We ran DFT (LDA) on a two-dimensional crystal of ZrSe<sub>2</sub> (P6<sub>3</sub>/mmc, No. 194) (5-layer slab) and found that its calculated energy gap is 0.00 eV. When ZrSe2 (P-3m1) is measured, the band gap is 1.1 eV (film, doped, 1 layer, 300 K, ARPES).

We ran DFT-PBEsol on the MoSi2-type CuHf<sub>2</sub>(100) surface (I4/mmm, No. 139) (d<sub>slab</sub> = 6.3 Å) and found that its vacuum work function is 3.55 eV.

We ran EAM (force field) on the (001) surface of Pt2Pd3 (Immm) (20.9 Å film) and found that its E<sub>surf</sub> is 1.76 J/m2.

We ran DFT-PBE on the NbTaCN(010) surface (Cm, No. 8) (d<sub>slab</sub> = 9.0 Å) and found that its E<sub>surf</sub> is 2.70 J/m2.

We ran DFT-PBEsol on the MoTaN<sub>2</sub>(100) surface (Imm2, No. 44) (d<sub>slab</sub> = 4.3 Å) and found that its D(E) averaged from about 0.2 eV below to about 0.2 eV above E<sub>F</sub> is 0.719 states/eV per atom.

We ran PBE+D3 on the (110) surface of chalcopyrite CuInSe2 (I-42d) (8.3 Å film) and found that its ionisation energy is 4.98 eV. In the lab, CuInSe2 (I-42d) shows an ionisation energy of 5.65 eV (single crystal, (011) face, photoelectron spectroscopy).

We ran PBE+D3(BJ) on bromine-site sulfur in AuBr (Fddd, No. 70) (6.25% S doping, +2% biaxial strain in the (110) plane) and found that its net spin magnetic moment per cell is 1 μ_B and its largest on-site spin moment is 0.378 μ_B.

We ran DFT-PBEsol on Ag<sub>3</sub>Li (I4/mmm, No. 139) and found that its unit-cell parameter a is 3.987 Å, its unit-cell parameter c is 8.040 Å, its theoretical density is 8.588 g/cm^3, its mean nearest-neighbor separation is 2.819 Å and its smallest interatomic separation is 2.819 Å.

When the (110) surface of SnGe (F-43m) (4.3 Å film, hydrogen-capped) is calculated with PBE+D3(BJ), the calculated energy gap is 1.52 eV.

When TiZrSi<sub>2</sub> (Pmc2<sub>1</sub>, No. 26) is calculated with PET-MAD-S 1.6 (machine-learned potential), the formation energy per atom is -0.86 eV/atom.

We ran DFT (LDA) on Si<sub>2</sub>GeO<sub>6</sub> (C222, No. 21) (remark: doubtful) and found that its hole effective mass (harmonic mean over directions) is 2.945 m_0.

When Ba4Nb2O9 (P63/m) is calculated with DFT-PBEsol, the unit-cell parameter a is 6.065 Å and the unit-cell parameter c is 16.55 Å.

We ran DFT-PBE on a neutral nitrogen self-interstitial in Al<sub>2</sub>InSc<sub>3</sub>N<sub>6</sub> (P4mm, No. 99) (48-site supercell) and found that its calculated gap between the highest occupied and lowest unoccupied levels is 0.000 eV.

We ran HSEsol on a neutral germanium vacancy defect in β-Ge<sub>3</sub>N<sub>4</sub> (42-site supercell) (remark: doubtful) and found that its calculated max. energy gap near E<sub>F</sub> is 1.576 eV.

We ran DFT-PBEsol on a neutral titanium antisite on the magnesium site in a sheet of TiMgO<sub>3</sub> (30-site supercell) (remark: doubtful) and found that its vacuum work function is 2.45 eV.

We ran DFT-r2SCAN on zirconium-site titanium (site 2 of 2) in Ta<sub>2</sub>Zr<sub>3</sub>C<sub>5</sub> (C2/m, No. 12) (1 out of 9) (remark: doubtful) and found that its D(E) averaged from about 0.4 eV below to about 0.4 eV above E<sub>F</sub> is 0.259 states/eV per atom.

We ran DFT-PBE on PbGe₃SSeTe₂ (Pmm2) (remark: doubtful: the gap is so narrow that the bands may be crossed or inverted) and found that its calculated energy gap is 0.14 eV.

We ran PET-OMAD-S (machine-learned potential) on Al<sub>10</sub>As<sub>2</sub>Sb<sub>5</sub>P<sub>3</sub> (Pm, No. 6) and found that its incompressibility is 62 GPa.

We ran MACE-MPA-0 (machine-learned potential) on the Ga<sub>2</sub>In<sub>3</sub>P<sub>3</sub>As<sub>2</sub>(11-20) surface (R3m, No. 160) (d<sub>slab</sub> = 6.1 Å) and found that its E<sub>surf</sub> is 0.53 J/m2.

We ran DFT-r2SCAN on the zinc-blende AlSb(110) surface (d<sub>slab</sub> = 10.9 Å) and found that its conduction band minimum below the vacuum level is 4.26 eV. As measured, the (110) surface of AlSb (F-43m) has an electron affinity of 3.65 eV (single crystal, (110) face, photoelectric threshold minus gap).

When the SnS<sub>2</sub>(001) surface (Fd-3m, No. 227) (d<sub>slab</sub> = 10.3 Å) is calculated with DFT-HSE06, the calculated energy gap is 1.76 eV. In the lab, bulk SnS2 (hexagonal, P-3m1) shows a band gap of 2.3 eV.

When W<sub>2</sub>Ta<sub>2</sub>CN (P2/m, No. 10) is calculated with DFT-PBEsol, the D(E) averaged from about 0.4 eV below to about 0.4 eV above E<sub>F</sub> is 0.447 states/eV per atom.

We ran DFT-r2SCAN on hafnium-site tantalum in C15 Zn<sub>2</sub>Hf (25% Ta doping) and found that its D(E) averaged from about 0.4 eV below to about 0.4 eV above E<sub>F</sub> is 0.824 states/eV per atom.

When the cubic Li<sub>3</sub>Sb(110) surface (d<sub>slab</sub> = 6.9 Å) is calculated with DFT-PBE, the conduction band minimum below the vacuum level is 3.46 eV. Experimentally, Li3Sb (hexagonal, P63/mmc) has an electron affinity of 2.9 eV (n-type photocathode).